First-principles data

At the PBE level, HfTi₂O₆ (P3̄m1) shows a cell volume per atom of 10.0 Å³ per atom.

At the r²SCAN level, a sheet of Bi3SbTe6 (remark: doubtful) shows a valence band maximum below the vacuum level of 5.50 eV.

At the PET-OMAD-S (machine-learned potential) level, orthorhombic platinum monosilicide (uniaxial strain ∥ [100]: +3%, transverse dimensions constant) shows a strain energy of 9.537 meV/atom and a σ (uniaxial, tension positive) of 6.611 GPa.

According to r²SCAN, InGaTeSe (P2/m) (-0.8% [001] uniaxial strain) has a density of states N(E) averaged over approximately EF ± 0.4 eV of 0.347 states/eV per atom, a strain energy of 0.240 meV/atom and a σ (uniaxial, tension positive) of -0.317 GPa.

At the LDA level, HfNb₂CN₂ (P3m1) (under biaxial strain of +3% in the (0001) plane) shows a perpendicular strain ε⊥ along the (0001) normal of -2.671 %.

At the LDA level, CsPbClI2 (P4/mmm) (remark: doubtful: it includes the strain energy of another functional's geometry) shows a heat of formation of -1.49 eV/atom.

At the MACE-MPA-0 (machine-learned potential) level, MgZnO₂ (Cm) shows a cell volume per atom of 12.3 Å³ per atom.

According to Stillinger-Weber (force field), Zn₅Se₂Te₃ (R3m) has a cell volume per atom of 26.1 Å³ per atom.

According to RPBE+D3, Ga (Cmce) (-1.2% biaxial strain in the (001) plane) has a density of states N(E) averaged over approximately EF ± 0.2 eV of 0.215 states/eV per atom, a strain energy of 2.320 meV/atom and a ⟨σ∥⟩ (tension positive) of -1.334 GPa.

When ScBa2TaO6 (Fm-3m) is measured, the band gap is 4.66 eV (powder, diffuse reflectance). According to AM05, ScBa₂TaO₆ (Amm2) has a calculated Eg of 1.51 eV.

According to LDA, NaLaSn₂O₆ (Fm3̄m) (pressurized to 10 GPa) has a cell volume per atom of 12.2 Å³ per atom.

At the PBE level, GeSi₂O₆ (C2) shows a shortest Ge–neighbor distance in the first coordination shell of 1.752 Å and a d_max from Ge to its first coordination shell of 1.754 Å.

According to r²SCAN, GaAl7P8 (Pm) (+2% uniaxial strain along [010]) has a CBM effective mass of 0.32 m0.

At the PBE+D3(BJ) level, HfZrS4 (C2/m) (+0.5% biaxial strain in the (100) plane) shows a harmonic average of the effective mass of holes over crystal directions of 0.652 m0, a strain energy of 0.497 meV/atom and a ⟨σ∥⟩ (tension positive) of 0.813 GPa.

At the PBEsol level, Pb₂GaTaN₄ (P4mm) (pressurized to 9 GPa) shows a relative volume variation of -5.906 %.

According to LDA, NbTiSi₄ (Amm2) has a density of states N(E) averaged over approximately EF ± 0.2 eV of 0.406 states/eV per atom.

According to PBEsol, SnMg₃Hf₄O₁₂ (Im3̄) has a density of 7.737 g/cc, a mean nearest-neighbour (NN) spacing of 2.085 Å, a cell length a of 7.781 Å and a mean Mg-site bond distance (CN = 4) of 2.042 Å.

At the PET-MAD-S 1.6 (machine-learned potential) level, TaMoW2 (Pmmm) shows a GH of 97.73 GPa, an isotropic Young's modulus in the Voigt–Reuss–Hill (VRH) scheme of 252.7 GPa, a polycrystalline Poisson's ratio ν (Hill average) of 0.293, a vL (polycrystal) of 4.511 km s⁻¹, a S-wave velocity of the polycrystalline material of 2.442 km s⁻¹ and an elastic Debye temperature θD of 319.8 K.

According to r²SCAN, TaNbCN (Cm) (+2.4% uniaxial strain along [100], other dimensions held) has a density of states N(E) averaged over approximately EF ± 0.2 eV of 0.535 states/eV per atom and an average Fermi velocity of 3.325 10⁵ m/s.

According to r²SCAN, Ni₇Ru (Fm3̄m) (remark: doubtful) has a density of states N(E) averaged over approximately EF ± 0.2 eV of 0.987 states/eV per atom, a GH of 101.5 GPa, an isotropic Young's modulus in the Voigt–Reuss–Hill (VRH) scheme of 263.9 GPa, an elastic modulus C11 of 305.1 GPa, an elastic modulus C12 of 177.6 GPa and an elastic modulus C44 of 138.5 GPa.

At the MACE-MPA-0 (machine-learned potential) level, disodium peroxide (P6₃/mmc) shows an energy relative to the P6̄2m phase of 419.3 meV/atom.

According to MACE-MPA-0 (machine-learned potential), Ba₂SnZrO₆ (P4/mmm) has a cell volume per atom of 15.0 Å³ per atom.

At the PBE level, VCrSe₂ (C2/m) (+2.4% [010] uniaxial strain) shows a density of states N(E) averaged over approximately EF ± 0.4 eV of 0.608 states/eV per atom, a largest local magnetic moment (spin contribution) of 3.422 μB, a strain energy of 2.580 meV/atom and a σ (uniaxial, tension positive) of 2.129 GPa.

According to PBEsol, Ga₃Al₃As₂Sb₄ (Cm) has a cell volume per atom of 26.7 Å³ per atom.